Computed values

At the r²SCAN+rVV10 level, CeSn3O8 in Pm-3m shows an E_f of -2.15 eV per atom.
At the r2SCAN meta-GGA level, KZrSbO5 in C2/c, no. 15 (in the unit cell of KZrPO5) shows an average nearest-neighbor distance of 1.961 Å and an average of the 4 shortest interatomic distances from the Sb site of 1.853 Å.
According to r2SCAN meta-GGA, SrAgO2 in Cmmm, no. 65 has an E_f of -1.63 eV per atom.
At the r²SCAN+D3(BJ)-ATM level, AlNbO4 in Pnc2 shows a static dielectric constant κ of 22.4. Experimentally, AlNbO4 (C2/m) has a static permittivity of 12 (ceramic, at microwave frequency).
According to r2SCAN meta-GGA, Ba2AuO2I in R-3m, no. 166 has a wavenumber of the lowest-lying optical phonon at the Brillouin zone centre (negative if imaginary) of 41.20 cm⁻¹, an average lattice thermal conductivity at 300 K of 2.990 W m⁻¹ K⁻¹, a lattice contribution to the thermal conductivity normal to the c axis at 300 K of 3.252 W m⁻¹ K⁻¹, a c-axis lattice thermal conductivity at 300 K of 2.468 W m⁻¹ K⁻¹ and an average lattice thermal conductivity of the isotopically pure crystal at 300 K of 2.996 W m⁻¹ K⁻¹.
At the LAK level, GeC in P42/mnm shows an atomic volume of 13.0 Å^3/atom.
At the r2SCAN meta-GGA level, Sc2AgCu in Cmcm shows an E_f of -0.27 eV per atom.
At the GGA-PBEsol level, SrPt3Si2 in P6/mmm shows a G_Hill of 52.66 GPa, a Hill-averaged Young's modulus of 142.2 GPa, a C11 of 192.5 GPa, a C12 of 119.7 GPa, a C13 of 130.3 GPa and a C33 of 326.6 GPa.
At the HSE06 hybrid DFT level, Y3TaSe7 in Cmcm shows a theoretical band gap of 1.11 eV.
At the HSE06 hybrid DFT level, RaSrBr4 in R-3m, no. 166 shows a theoretical band gap of 5.24 eV.
According to SCAN+rVV10, Cd2Pb2AsP2Sb in C2, no. 5 has an atomic volume of 29.2 Å^3/atom.
According to HISS, Zr3Sn in Pm-3m has an atomic volume of 22.3 Å^3/atom. When Zr3Sn (Pm-3n) is measured, the volume is 22.31 Å³/atom (diffraction).
According to r²SCAN0, Cd4PbS3Se2 in Imm2, no. 44 has a theoretical band gap of 3.11 eV.
At the r2SCAN meta-GGA level, CsMgZnBO3Br2 in R3, no. 146 (remark: without LO-TO splitting) shows a highest Γ-point phonon frequency of 1256 cm⁻¹.
According to SCAN, ZnWN2 in P63/mmc (-1.5% biaxial strain in the (10-10) plane) has a theoretical band gap of 0.55 eV.
At the HSE06 hybrid DFT level, NiNbP2 in P63/mmc, no. 194 (in the unit cell of NiMoP2) shows a theoretical band gap of 0.00 eV.
According to r²SCAN+D3(BJ), NaLi3Cl2I2 in C2, no. 5 has a direction-averaged optical dielectric constant of 2.706 and a mean long-wavelength refractive index of 1.645.
According to HSE06 hybrid DFT, Ba2PtZn in Amm2 has a polycrystalline shear wave velocity of 1.234 km s⁻¹ and a θ_D from the mean sound velocity of 124.6 K.
At the HSE06 hybrid DFT level, Ta5Ru in P4/mmm, no. 123 shows a density of electronic states g(E) within roughly 0.2 eV on either side of the Fermi level of 0.566 states/eV per atom.
At the r2SCAN meta-GGA level, pyrochlore Lu2V2O7 in Fd-3m, no. 227 (+1.2% uniaxial strain parallel to [110]) shows a calculated density of 7.688 g cm⁻³, an average nearest-neighbor distance of 1.985 Å, a d_min(V–first shell) of 1.916 Å, a longest V bond length in the first coordination shell of 1.949 Å and an avg. transverse strain ε_T of -0.376 %.
At the r2SCAN meta-GGA level, CsRbCaH4 in I4mm, no. 107 (applied [100]–[001] shear of +3%) shows a static dielectric constant κ of 8.4.
At the r2SCAN meta-GGA level, 6H-SiC (-0.5% (10-10) biaxial strain) shows an E_strained − E_unstrained of 0.937 meV/atom and a mean in-plane normal stress in the tension-positive convention of -2.931 GPa.
According to optB88-vdW, LaYInAl in Imm2, no. 44 has a density of electronic states g(E) within roughly 0.4 eV on either side of the Fermi level of 0.597 states/eV per atom.
At the PBEsol+DMFT level, CoNi3 in R-3m, no. 166 shows a largest local d moment surviving at long times in the paramagnet of 0.984 μB, a maximum instantaneous local moment of a d shell of 1.672 μB and a quasiparticle mass enhancement of 2.321.
At the PBE0 level, SrCaAl2Si2O8F2 in C2 (-2.25% biaxial strain in the (010) plane, other dimensions held) shows a theoretical band gap of 8.24 eV.
At the B3LYP level, Cu2SiS3 in Cmc21, no. 36 shows a theoretical minimum vertical band gap of 2.936 eV. Measurements on Cu2SiS3 (Cc) find a band gap of 2.56 eV (powder).
According to DFT-LDA, MgLiCuSnS4 in I-4, no. 82 has an atomic volume of 20.3 Å^3/atom.
According to DFT-LDA, zinc-blende ZnSe has a polycrystalline shear wave velocity of 2.365 km s⁻¹ and a θ_D from the mean sound velocity of 282.3 K. Measurements on it find a transverse speed of sound of 2.46 km/s and a Debye temperature of 273 K (cubic, 300 K).
According to GGA-PBEsol, Li4Rh4PbSi3 in I4mm (remark: without LO-TO splitting) has a highest Γ-point phonon frequency of 438 cm⁻¹.
At the vdW-DF3-opt2 level, Si3GeSn2 in P3m1, no. 156 (-1.5% (0001) biaxial strain) shows an atomic volume of 24.9 Å^3/atom.
At the vdW-DF2 level, Sb2S2Te in R3m, no. 160 shows an electron effective mass of 0.33 m0.
According to optB88-vdW, L10 FePt has a magnetic moment of 1.61 μB per atom. In the lab, it shows a net moment of 1.7 μB/atom.